NbSn3Se8 (space group P-6m2), ε_[11-20] = -1.2%, uniaxial | PBE+D3(BJ) | lattice constant c 23.57 Å | density 6.434 g/cm³ | mean distance to the nearest neighbour 2.729 Å | shortest distance from Se to its first shell of neighbours 2.646 Å | longest distance from Se to its first shell of neighbours 2.779 Å | mean transverse strain 0.331 %
Ag2Ta8O21 (space group C2/m) | DFT (r2SCAN) | lattice constant a 10.71 Å | lattice constant b 6.478 Å | lattice constant c 10.29 Å | density 9.444 g/cm³ | mean distance to the nearest neighbour 1.985 Å | β of the conventional cell 100.1 °
β-quartz germania | HSE06+D3(BJ) | calculated smallest direct gap 5.222 eV; vs measured: GeO2 (rutile, P42/mnm): band gap = 4.68 eV
TiReS2Se2 (space group P-6m2) | DFT (LDA) | density of states within about 0.2 eV of the Fermi level 0.584 states/eV per atom
InAlO3 (space group R32) | HSE06@PBE | calculated smallest direct gap 4.501 eV
Ge5Se4Te (space group C2/m) | LAK (remark: doubtful) | mean electron effective mass 0.16 m_e
Al3P2As (space group I-4m2) | WC | lowest optical phonon at the zone centre (negative if imaginary) 101.8 cm⁻¹
K2Te (space group Fm-3m), +4.5% shear strain between [001] and [110] | GW (G0W0 from PBE) | calculated smallest direct gap 3.980 eV
gallium(II) sulfide (GaS), sheet | hybrid DFT (HSE06) | calculated smallest direct gap 3.964 eV
FeIr6Pt (space group P4/mmm) | DFT (PBE) | net magnetic moment 0.30 μB/atom
SnGeSiO6 (space group P2) | DFT (r2SCAN) | mean electron effective mass 0.50 m_e
LiZnAlF6 (space group P312) | r2SCAN+D3(BJ) | hole mass (harmonic mean over directions) 2.025 m_e
HfSe2 (space group P21/c) | PBE0@PBE | calculated smallest direct gap 2.397 eV; vs measured: HfSe2 (1T, P-3m1): smallest direct gap = 2.02 eV (reflectivity)
MoRh (space group P4/mmm) | DFT (PBEsol) | transverse speed of sound in a polycrystal 3.720 km/s | elastic Debye temperature 508.5 K
cubic lanthanum trihydride, uniaxially strained by +1% along [110], zero transverse strain | DFT (r2SCAN) (remark: doubtful: the gap is so narrow that the bands may be crossed or inverted) | calculated smallest direct gap 0.239 eV; vs measured: unstrained LaH3 (Fm-3m): optical gap = 1.87 eV
MgCd3 (space group P-6m2) | RPBE | volume 23.1 Å³/atom; vs measured: MgCd3 (P63/mmc): volume = 21.22 Å³/atom (diffraction)
anatase (titanium dioxide), ε_[110] = -1%, uniaxial | Buckingham (force field) (remark: without LO-TO splitting) | highest zone-center phonon frequency 836 cm-1; vs measured: unstrained TiO2 (anatase, I41/amd): highest zone-centre phonon = 639 cm⁻¹ (powder, Raman)
VZrGe2 (space group Cmmm), at 5 GPa | DFT (PBEsol) | calculated band gap 0.00 eV
Hf2W2C3 (space group R-3m) | PET-OMat-S (machine-learned potential) | formation energy -0.23 eV/atom
Ba2ZrTiO6 (space group Fm-3m), ε_[001] = -1.2%, uniaxial | DFT (PBEsol) | density 6.282 g/cm³ | mean distance to the nearest neighbour 2.163 Å | shortest distance from Ti to its first shell of neighbours 1.952 Å | longest distance from Ti to its first shell of neighbours 1.988 Å | mean transverse strain 0.295 %
In6PAs3Sb2 (space group P3m1), +2.4% (0001) biaxial strain | DFT (r2SCAN) | volume 24.8 Å³/atom
TiV3Co4Si4 (space group Pm) | DFT (PBEsol) | shortest distance from Si to its first shell of neighbours 2.219 Å | longest distance from Si to its first shell of neighbours 2.578 Å
La2CCl (space group R-3m) | SevenNet-l3i5 (machine-learned potential) | volume 23.7 Å³/atom; vs measured: volume = 23.54 Å³/atom (diffraction)
Ga4C (space group R-3m) | DFT (PBE) | density of states within about 0.4 eV of the Fermi level 0.296 states/eV per atom